Simulation summary

Q: What does r²SCAN0 give for wurtz-stannite MgCu$_2$SiS$_4$?
A: The theoretical minimum vertical gap between the valence and conduction bands is 4.12 eV.
Experimentally, it has an optical gap of 3.2 eV (at an unstated temperature, by diffuse reflectance).

Q: What does G₀W₀@r²SCAN, plus r²SCAN's shift by spin-orbit coupling give for TlTaS3 [Pnma] (on the r2SCAN structure)?
A: The theoretical bandgap is 1.3 eV.
When it is measured, the optical gap is 0.78 eV (at an unstated temperature).

Task: estimate the OFR2 result for CuSe3Br [Pmna].
Answer: formation enthalpy -0.2 eV atom⁻¹

Q: What does LDA give for tetragonal ZnF$_2$?
A: The K$_0$ is 128 GPa.
In the lab, it shows a bulk modulus of 105.2 GPa (adiabatic).

Task: estimate the PBEsol result for fluorite EuF$_2$.
Answer: frequency of the q = 0 transverse optical mode 175 cm^-1
Measurements on it find a zone-centre TO phonon of 194 cm⁻¹ (fluorite, 298 K).

Q: What does revPBE+D3 give for chalcopyrite CuAlS2 [I-42d]?
A: The unit-cell edge length a is 5.239 Å and the c-axis length is 10.377 Å.
In experiments on CuAlS2 (I-42d), a = 5.323, c = 10.44 Å (chalcopyrite, 298 K).

Task: estimate the r²SCAN0 result for Cu3CdTi4O12 [Im-3].
Answer: formation enthalpy -2.5 eV atom⁻¹

Task: estimate the rVV10 result for InCsTe$_2$ [C2/c, no. 15] (remark: it relaxed far from the starting structure).
Answer: cell volume per atom 44 A^3/atom
Measurements on it find a volume of 42.56 Å³/atom (293 K, diffraction).

Q: What does HSE06+D3 give for Ti$_3$GeC$_2$ [P6$_3$/mmc, no. 194]?
A: The net magnetic moment μ is 0.0 μB per atom.

Task: estimate the r2SCAN result for Cs2MgSn3Se8 [P212121].
Answer: formation enthalpy -0.9 eV atom⁻¹

Task: estimate the rVV10 result for hexagonal P4O10 [R3c].
Answer: cell volume per atom 14 A^3/atom
In experiments on it, the volume is 14.48 Å³/atom (diffraction).

Task: estimate the revPBE result for KOs2O6 [Fd-3m].
Answer: net magnetic moment μ 0.0 μB per atom

Q: What does HISS give for cubic InAs [F-43m, no. 216] (r2SCAN+rVV10 optimized structure)?
A: The theoretical minimum vertical gap between the valence and conduction bands is 0.74 eV.
In experiments on it, the band gap is 0.36 eV (cubic, 300 K).

Q: What does RPBE give for CuFeS2 [I-42d]?
A: The longitudinal velocity of sound is 4.92 km s⁻¹, the shear wave velocity is 2.41 km s⁻¹ and the Debye temperature (Θ$_D$) is 302 K.
As measured, it has a longitudinal speed of sound of 4.72 km/s (tetragonal chalcopyrite, ceramic, 300 K, ultrasonic 5 MHz transducer), a transverse speed of sound of 2.536 km/s (tetragonal chalcopyrite, ceramic, 300 K, ultrasonic 5 MHz transducer) and a Debye temperature of 294 K (chalcopyrite).

Q: What does PBEsol give for B20 CoSi [P2$_1$3, no. 198]?
A: The elastic stiffness constant C$_{33}$ is 407 GPa, the elastic stiffness constant C$_{44}$ is 131 GPa and the elastic stiffness constant C$_{66}$ is 131 GPa.
As measured, it has a C44 of 118.5 GPa (single crystal, 6.5 K, sound velocities).

Q: What does LDA give for B1 NaI?
A: The ion-clamped dielectric constant is 3.63.
In experiments on it, the electronic permittivity is 2.91 (NaCl type).

Q: What does r2SCAN give for wolframite TaInO$_4$ [P2/c, no. 13]?
A: The cohesion energy is 6.25 eV atom⁻¹.

Q: What does HSE06 give for orthorhombic CuGeO$_3$ (r2SCAN+D3 geometry) (remark: on the structure from r²SCAN+D3)?
A: The ion-clamped dielectric constant is 3.47.
In the lab, it shows an electronic permittivity of 3 (along y, axis labelled y in source).

Q: What does r²SCANh give for rock salt LiCl?
A: The NAC-corrected ω$_{max}$ at Γ is 402 cm^-1 and the LO phonon frequency at Γ is 402 cm^-1.
In the lab, it shows a zone-centre LO phonon of 398 cm⁻¹ (NaCl type, infrared reflectivity oscillator fit).

Task: estimate the r²SCAN-L result for Al$_2$Fe$_3$Si$_4$ [Cmcm, no. 63].
Answer: net magnetic moment μ 0.0 μB per atom

Q: What does PBE+D3 give for 2H-AlN?
A: The ion-clamped dielectric constant is 4.51.
When it is measured, the electronic permittivity is 4.6.

Q: What does HSEsol give for tetragonal Cd$_3$P$_2$?
A: The theoretical minimum vertical gap between the valence and conduction bands is 0.65 eV.
Measurements on Cd3P2 (P42/nmc) find a band gap of 0.5 eV.

Q: What does AM05 give for AlTi$_3$C$_2$ [P6$_3$/mmc, no. 194]?
A: The elastic stiffness constant C$_{33}$ is 310 GPa, the elastic stiffness constant C$_{44}$ is 127 GPa and the elastic stiffness constant C$_{66}$ is 148 GPa.

Task: estimate the optB88-vdW result for CdCl2-type CoCl2 [R-3m].
Answer: cell volume per atom 20 A^3/atom
Experiment gives it a volume of 21.09 Å³/atom (diffraction).